rMS-RPBEl run on tetragonal TiNiSi in P4/nmm finished: formation energy per atom = -0.8 eV atom⁻¹
HSE06 run on orthorhombic BaMgAu2Zn in F222 finished: density of electronic states g(E) within roughly 0.4 eV on either side of the Fermi level = 0.398 states/eV per atom
PBEsol+SOC run on Li4GaBr5 in I4/m finished: calculated lowest direct band-gap energy E_dir = 2.586 eV
AM05 run on Bi2O2Se in I4/mmm, -0.5% uniaxial strain along [100] finished: V/N = 18 Å³/atom [measured: unstrained Bi2O2Se (I4/mmm): volume = 18.49 Å³/atom (diffraction)]
GGA-PBEsol run on ZnSiAsSb in Cc finished: formation energy per atom = 0.0 eV atom⁻¹
DD-RSH-CAM run on monoclinic MgNb2O6 in C2/m finished: calculated E_g = 6.9 eV [measured: MgNb2O6 (Pbcn): optical gap = 4.2 eV (single crystal, 15 K, optical absorption edge)]
GGA-PBEsol run on monoclinic In2Ga2PSbAs2 in Pm finished: V/N = 26 Å³/atom
GGA-PBEsol run on YTl2InCl6 in R3 finished: elastic stiffness constant C13 = 15.01 GPa, elastic stiffness constant C33 = 14.25 GPa, elastic stiffness constant C44 = 6.04 GPa, VRH Poisson's ratio = 0.396, v_L (polycrystal) = 2.291 km s⁻¹, transverse sound velocity v_t of the polycrystalline aggregate = 0.952 km s⁻¹
optPBE-vdW run on tetragonal MgMnNi4Au2N2 in I4/mmm (remark: not the ground state) finished: V/N = 12 Å³/atom
rVV10 run on Ge2S3 in R-3 (remark: without LO-TO splitting) finished: highest-frequency Γ mode without LO–TO splitting = 274 cm-1
BLYP run on tetragonal ZrTiPt in P4/nmm finished: density of electronic states g(E) within roughly 0.2 eV on either side of the Fermi level = 0.707 states/eV per atom
r2SCAN+rVV10 run on MgZnSn2O6 in R3 finished: m_h* (harmonic average over directions) = 2.039 mₑ